Computed values

Task: estimate the r²SCAN result for an Al substitutional on Ga (Al_Ga) in BiGaTeO6 in P312 (1 in 6).
Answer: substitution energy -3.1 eV

Task: estimate the GGA-PBEsol result for a (010) film of PtAg3 (about 8 Å thick ({110} on the underlying cubic axes), with Au for the outermost Ag).
Answer: calculated band gap 0.0 eV

In experiments on bulk GaTaO4 (P2/c), the band gap is 4.61 eV (powder, diffuse reflectance).
Task: estimate the HSE result for the (001) surface of GaTaO4 (gallium orthotantalate) in C2/m (19.1 Å film).
Answer: calculated band gap 5.2 eV

Task: estimate the r²SCAN result for Mn2Fe9Co in P-6m2 (remark: not the ground state).
Answer: lattice constant a 2.574 Å and lattice constant c 26.16 Å

Task: estimate the r²SCAN+D4 result for the (100) surface of BaMgO2 in P4/nmm (5.9 Å film).
Answer: surface energy 1.1 J/m2

Q: What does r²SCAN+rVV10 give for Al2SbP in I-42d (remark: doubtful: it includes the strain energy of another functional's geometry)?
A: The energy of mixing from AlP and AlSb in the P42/mnm structure is 75.29 meV/atom.

Q: What does GGA-PBEsol give for Sb substituting for Ca in Ca4Al6O13 in I-43m (1 in 8)?
A: The substitution energy is 6.2 eV.

Task: estimate the r²SCAN result for In substituting for Ge (9-fold site) in Y5Ge3 in Fmmm (1 in 12).
Answer: density of states within about 0.4 eV of the Fermi level 0.861 states/eV per atom